[PBE+D3(BJ)] GaAl2N3 [P3m1], +1.5% biaxial strain in the (10-10) plane, other dimensions held: calculated bandgap = 2.70 eV [measured: GaAl2N3 (alloy, P63mc): band gap = 4.87 eV (film, optical transmittance and reflectance)]
[HSE06@PBE] orthorhombic Sn2ZrHfO6 [Pmm2], lattice fixed to that of Ge2ZrHfO6: calculated bandgap = 2.16 eV